Simulation summary

We ran PBEsol+D3 on RbLiI2 [Cmcm] and found that its calculated electronic band gap is 3.72 eV.
When HfCdZn [P4/nmm] (on the lattice of HfAgZn) is calculated with HSE06, the density of electronic states g(E) within roughly 0.2 eV on either side of the Fermi level is 0.503 states/eV per atom.
We ran r2SCAN+rVV10 on MgMoSe4 [C2/c] (-3% biaxial strain in the (010) plane) and found that its largest Mo–ligand distance in the first coordination shell is 2.803 Å and its out-of-plane strain ε_⊥ for the (010) orientation is 3.822 %.
We ran PBEsol on Mg3InSc4Ni2 [Amm2] (remark: doubtful: the cell and its end members may not have kept one structure) and found that its Mg2Sc2Ni–In2Sc2Ni mixing energy (I4/mmm endmembers as reference) is -49.86 meV/atom.
We ran r²SCAN on PdPt4Ag4 [I4/mmm] and found that its crystallographic density D_x is 15.26 g/cm^3, its average nearest-neighbor distance is 2.812 Å, its unit cell dimension a is 8.492 Å, its unit-cell parameter c is 3.979 Å, its average nearest-neighbor distance around Pd (CN = 12) is 2.816 Å and its average nearest-neighbor distance around Pt (CN = 12) is 2.822 Å.
We ran r2SCAN+D3(BJ)-ATM on SrCa3O4 [Pm-3m] (+3% biaxial strain in the (001) plane) and found that its calculated electronic band gap is 3.66 eV.
When akimotoite (magnesium metasilicate) [R-3] (+0.75% uniaxial strain along [1-100]) is calculated with PBEsol, the lowest optical-branch frequency at the BZ center (negative for an imaginary mode) is 278.0 1/cm, the one-third of the trace of the high-frequency dielectric tensor is 3.210 and the mean long-wavelength refractive index is 1.792. Experimentally, unstrained MgSiO3 (Pbca) has an electronic permittivity of 2.69 (along b, 60 K, polarised infrared reflectance). Experimentally, unstrained MgSiO3 (clinoenstatite, P21/c) has a refractive index of 1.654 (at 589 nm).
When CaMgZn2Al [I-4m2] (-0.75% biaxial strain in the (001) plane) is calculated with r²SCAN, the atomic volume is 20.4 Å³ per atom.
We ran vdW-DF2 on InGa2BAs3P [Cm] (remark: doubtful: the gap is so narrow that the bands may be crossed or inverted) and found that its calculated electronic band gap is 0.06 eV.
We ran HSE06 on Ti2NiAl8 [P4/mmm] and found that its density of electronic states g(E) within roughly 0.4 eV on either side of the Fermi level is 0.364 states/eV per atom, its polycrystalline shear modulus in the Voigt-Reuss-Hill approximation is 67.78 GPa, its polycrystalline Young's modulus (Hill) is 170.5 GPa, its C11 is 222.0 GPa, its C12 is 46.16 GPa and its C13 is 82.94 GPa.
When AlGaN2 [P-4m2] is calculated with PBEsol (remark: without LO-TO splitting), the highest optical phonon frequency at Γ is 767 1/cm.
We ran r2SCAN+rVV10 on Pb4GeS4Se [R3m] and found that its conduction-band effective mass is 0.17 m0.
When Cd3Al3Sb3SO2 [Cm] is calculated with SevenNet-l3i5 (machine-learned potential), the atomic volume is 24.3 Å³ per atom.
We ran rigid-ion Morse (force field) on BaAl2O4 [Ama2] (+1% biaxial strain in the (001) plane) and found that its E_strained − E_unstrained is 1.524 meV/atom and its direction-averaged in-plane stress σ_ip (positive for tension) is 1.665 GPa.
When In3AlP4 [P3m1] is calculated with PBEsol, the atomic volume is 24.1 Å³ per atom.
When Ca3STe2 [P-3m1] is calculated with WC, the calculated lowest direct band-gap energy E_dir is 2.311 eV.
When Sc2TiN3 [I4/mmm] is calculated with SevenNet-l3i5 (machine-learned potential), the formation enthalpy is -1.88 eV/atom.
When Ti2ZnGe [I4/mmm] is calculated with PBEsol, the atomic volume is 14.8 Å³ per atom.
When Ruddlesden-Popper barium orthostannate (-1% uniaxial strain along [001]) is calculated with DD-RSH-CAM, the calculated electronic band gap is 5.64 eV.
We ran vdW-DF2 on lanthanum copper oxytelluride (LaCuOTe) [P4/nmm] and found that its atomic volume is 22.7 Å³ per atom.
We ran HSE06 on Zr4IrCu [Cmmm] and found that its calculated electronic band gap is 0.00 eV.
When cristobalite-type PNO [I2_12_12_1] (+1% biaxial strain in the (010) plane) is calculated with r²SCAN (remark: without LO-TO splitting), the highest optical phonon frequency at Γ is 1300 1/cm.
When La4Sn3Ge [Cm] is calculated with BEEF-vdW, the density of electronic states g(E) within roughly 0.4 eV on either side of the Fermi level is 0.834 states/eV per atom.
When ZnCdSi2P3As [P1] is calculated with LDA (remark: doubtful), the conduction-band effective mass is 0.49 m0.
We ran SevenNet-l3i5 (machine-learned potential) on Ni8Sn [I4/mmm] (+3% biaxial strain in the (001) plane) and found that its E_strained − E_unstrained is 10.69 meV/atom and its direction-averaged in-plane stress σ_ip (positive for tension) is 4.503 GPa.
When YCuSn [P6_3mc] is calculated with PBEsol (remark: without LO-TO splitting), the highest optical phonon frequency at Γ is 196 1/cm.
We ran HSE06 on Ba2LaRuO6 [P-1] (+0.5% biaxial strain in the (100) plane) (remark: not the ground state) and found that its net magnetic moment μ is 0.30 μB per atom.
We ran HSE06 on SrSnP [P2_1/m] and found that its calculated electronic band gap is 0.00 eV. Experimentally, SrSnP (P4/nmm) has a band gap of 0 eV (a metal, no gap).
When Mg2Zn6S5Se3 [P3m1] (on the lattice of Cd2Zn6S5Se3) is calculated with optB88-vdW, the calculated lowest direct band-gap energy E_dir is 1.691 eV.
When K2Li2SeTe [P4mm] (+2.4% uniaxial strain along [110]) is calculated with HISS, the calculated lowest direct band-gap energy E_dir is 3.586 eV, the E_strained − E_unstrained is 1.900 meV/atom and the uniaxial stress σ (positive in tension) is 0.918 GPa.
We ran PBEsol on AlSb3S2Se4 [Cm] (remark: doubtful) and found that its one-third of the trace of the high-frequency dielectric tensor is 8.296 and its mean long-wavelength refractive index is 2.880.
We ran HSE06 on KLi2As [R3m] and found that its calculated electronic band gap is 0.84 eV.